Formula, Space group, Case, Method, Atomic volume [Å³/atom], measured
tausonite (STO), -, -, GGA-PBEsol, 12, volume 11.85 Å³/atom (diffraction)
Zn5CdO6, Cm, +1.6% [001] uniaxial strain, PET-MAD-S 1.6 (machine-learned potential), 12, -
ordered ZnS0.5Se0.5, P3m1, -, PBEsol+D3(BJ), 20, -
TiScSnLaO6, F-43m, -, SevenNet-0 (machine-learned potential), 13, -
ZrHfCN, Pmn21, -, MACE-MPA-0 (machine-learned potential), 12, -
Au2InSb3, P3m1, at 1.5 GPa, GGA-PBE, 31, -
MoCrO6, P4/n, -, GGA-PBEsol, 13, -
aluminum oxide (Al2O3), R3m, at 7.5 GPa, PET-OMAD-S (machine-learned potential), 9, Al2O3 (R-3c) at ambient pressure: volume 8.49 Å³/atom (diffraction)
lithium indium selenide (LiInSe2), P-4m2, -, SevenNet-l3i5 (machine-learned potential), 27, -
GaInSc2O6, P-3m1, ε_biax = -2% in the (0001) plane, LDA, 11, -
NiCoFeMn, Pmm2, -0.8% [100] uniaxial strain, GGA-PBEsol, 11, -
BiSbTe3, R3m, at 8 GPa, GGA-PBEsol, 27, -
hexagonal GaInO3, P63/mmc, -, GGA-PBE, 12, volume 11.42 Å³/atom (diffraction)
PbRbI2Br, Pmmm, at 6 GPa, r²SCAN, 36, -
L12 Ir3Nb, -, -, PET-OMat-S (machine-learned potential), 15, volume 14.72 Å³/atom (diffraction)
AuCuCd2Si2, F222, -, GGA-PBEsol, 17, -